DFT results

Ca2CdAs2 in Cmc21
functional: HSE06
E_form: -1.0 eV atom⁻¹

BaP₄S in #11
functional: r2SCAN
V/N: 25 Å³ per atom

MnNbO4 in I41md
functional: r2SCAN+rVV10
electron density-of-states effective mass: 9.64 m₀
effective electron mass m_n* in the direction of lowest mass: 4.87 m₀
heaviest principal electron mass: 5.24 m₀
interband spacing to the next-higher band at the electron band edge: 0.14 eV
hole DOS mass: 8.98 m₀
smallest principal effective mass of holes: 1.61 m₀

ISY in #59
functional: r2SCAN+rVV10
net spin moment: 0.0 Bohr magnetons per atom

Ga₂LiMg in #139
functional: r2SCAN
V/N: 17 Å³ per atom

IrNbO2Cl4 in C2/m
functional: r2SCAN+rVV10
ρ: 4.99 g/cm3
formation energy ΔE_cp relative to the most competing phases: 213 meV per atom
energy of cohesion: 4.60 eV atom⁻¹

Li₃Pd in #225
functional: r2SCAN
ρ: 3.65 g/cm3
formation energy ΔE_cp relative to the most competing phases: 4 meV per atom
energy of cohesion: 2.47 eV atom⁻¹
D(E_F): 0.25 per eV per atom

Bi2Mn2Te5 in P-3m1
functional: HSE06
theoretical band gap: 1.1 eV

InLiPd₂ in #139
functional: r2SCAN
net spin moment: 0.0 Bohr magnetons per atom

BaLa₂O₄ in #62
functional: r2SCAN
electronic dielectric permittivity ε_el (r2SCAN meta-GGA): 4.22

K₃NaO₆S₄ in #164
functional: HSE06
remark: without LO-TO splitting
highest-frequency Γ mode without LO–TO splitting: 1160 cm^-1

beta-GaO(OH) in Pmn21
functional: r2SCAN+rVV10
V/N: 8 Å³ per atom
expt.: GaO(OH) (Pnma): volume 8.22 Å³/atom (293 K, diffraction)